First-principles data

## Nb4Ge3 (I4/mcm)
r2SCAN results
density: 7.68 g/cm³
energy above competing phases: 231 meV/atom
cohesive energy: 5.62 eV/atom
states at Fermi level: 0.35 per eV per atom

## In2AlN2 (P-4)
r2SCAN results
formation energy: -0.64 eV per atom

## Y2PtAs2 (R-3m)
r2SCAN results
volume: 22.2 Å³ per atom

## CoMoN2 (P63/mmc)
PBEsol results
formation energy: -0.32 eV per atom

## CoFeO(PO4) (Pnma)
r²SCAN+U results
volume: 11.0 Å³ per atom
measured: volume 10.90 Å³/atom (diffraction)

## NiAgZnBi2 (P1)
r²SCAN+rVV10 results
volume: 22.7 Å³ per atom

## RbRa4B3N6 (Im-3m)
HSE06 results
theoretical band gap: 2.42 eV

## Zn2Co3O8 (P63mc)
r²SCAN+U results
density: 5.69 g/cm³
energy above competing phases: 112 meV/atom